Computed values

HSE06@PBE run on ordered In₀.₅Al₀.₅P₀.₅As₀.₅ (Pmm2), at 2 GPa finished: theoretical lowest direct bandgap = 1.774 eV
WC run on CuPt-type In₀.₅Ga₀.₅P finished: CBM effective mass = 0.08 m0; vs experimental value: In0.5Ga0.5P (partially ordered, R3m): electron mass 0.08 m_e (film, from linear shift of interface free-electron to acceptor line in GaAs/In0.5Ga0.5P heterostructure, magneto-photoluminescence)
PBE run on ordered Mg₀.₂₅Cd₀.₂₅Zn₀.₅O (P3m1), P3m1 order with 40% unlike pairs finished: volume = 13.4 A^3/atom
PBE run on ordered Ge₀.₂₅Si₀.₇₅O₂ (C2/m) finished: lowest Γ-point phonon frequency excluding acoustic modes (imaginary reported as negative) = 205.8 1/cm
PBE+U run on EuY4Ge2Si2 (Cmce) finished: formation enthalpy = -0.73 eV per atom
EAM (force field) run on ordered W₀.₂₅Mo₀.₇₅ (P2/m), +0.75% biaxial strain in the (001) plane finished: volume = 15.9 A^3/atom
GW (G0W0@PBE) run on 2H-WSe2 (P63/mmc), -1.2% uniaxial strain along [0001] (remark: doubtful) finished: theoretical bandgap energy = 1.16 eV; vs experimental value: unstrained WSe2 (2H, P63/mmc): band gap 1.2 eV
HSE06 run on La₂CH₂ (I4̄m2), at 4 GPa finished: theoretical bandgap energy = 0.00 eV
PBE run on WRu (P4/mmm) finished: average DOS within approximately ±0.2 eV of the Fermi level = 1.003 states/eV per atom, ⟨vF⟩ = 5.889 10⁵ m/s
WC run on Mn2FeNi (P4/mmm) (remark: doubtful: it includes the strain energy of another functional's geometry) finished: formation enthalpy = 0.11 eV per atom
PBEsol run on tungsten(IV) sulfide (P2₁/c) finished: volume = 16.8 A^3/atom; vs experimental value: WS2 (R3m): volume 17.74 Å³/atom (diffraction)
GFN1-xTB (tight binding) run on rock salt indium mononitride, -0.75% biaxial strain in the (001) plane finished: volume = 14.2 A^3/atom; vs experimental value: unstrained InN (P63mc): volume 15.39 Å³/atom (diffraction)
LAK run on V2C (P-3m1) finished: average DOS within approximately ±0.2 eV of the Fermi level = 0.371 states/eV per atom, ⟨vF⟩ = 2.396 10⁵ m/s
PBEsol run on CSi₇ (Amm2), +2.4% biaxial strain in the (100) plane finished: average DOS within approximately ±0.2 eV of the Fermi level = 0.119 states/eV per atom, strain energy Es = 13.54 meV atom⁻¹, half-trace of the in-plane stress tensor (compression negative) = 5.189 GPa
HSE06@PBE run on tetragonal barium tin tetrafluoride, on the lattice of PbSnF4 finished: theoretical lowest direct bandgap = 4.273 eV
PBE run on RhCo₂ (P6̄m2) finished: average DOS within approximately ±0.4 eV of the Fermi level = 1.128 states/eV per atom, electron spin polarization in an energy window around EF = -30.33 %, maximum spin magnetic moment on a single atom = 1.932 Bohr magnetons
r²SCAN run on Re₂HgGa (P4/mmm) finished: average DOS within approximately ±0.2 eV of the Fermi level = 0.899 states/eV per atom, ⟨vF⟩ = 4.698 10⁵ m/s
PET-MAD-S 1.6 (machine-learned potential) run on RuAs₄ (P2₁/c), +1% biaxial strain in the (100) plane finished: strain energy Es = 2.654 meV atom⁻¹, half-trace of the in-plane stress tensor (compression negative) = 2.199 GPa
PBE run on In3GaAl2N6 (Cm) finished: shortest Al–neighbor distance in the first coordination shell = 1.889 Å, maximum first-shell bond length around aluminum = 1.967 Å
PET-OMat-S (machine-learned potential) run on PbMgS₂ (P3m1) finished: volume = 28.9 A^3/atom
PBE run on T′-neodymium copper oxide (I4/mmm) finished: average DOS within approximately ±0.2 eV of the Fermi level = 1.427 states/eV per atom, electron spin polarization in an energy window around EF = 94.28 %, maximum spin magnetic moment on a single atom = 2.787 Bohr magnetons; vs experimental value: ordered moment 1.3 μB (for Nd, 0.4 K, neutron diffraction)
MACE-MPA-0 (machine-learned potential) run on Sr₃Nb₂TiO₉ (P3̄m1) finished: isotropic shear modulus μ (Hill approximation) = 84.06 GPa, E_VRH = 216.5 GPa, elastic stiffness c11 = 275.6 GPa, elastic stiffness c12 = 109.6 GPa, elastic stiffness c13 = 123.6 GPa, elastic stiffness c33 = 263.7 GPa
PET-OMat-S (machine-learned potential) run on CoPd₂Si₆ (Immm) finished: isotropic shear modulus μ (Hill approximation) = 18.33 GPa, E_VRH = 52.60 GPa, polycrystalline Poisson's ratio ν (Hill average) = 0.435, aggregate compressional wave velocity VP = 5.409 km s⁻¹, S-wave velocity of the polycrystalline material = 1.836 km s⁻¹, θD from elastic constants = 252.4 K
PBE+D3(BJ) run on CuAu-ordered GaAs₀.₅P₀.₅ finished: hole effective mass (harmonic mean over directions) = 0.135 m0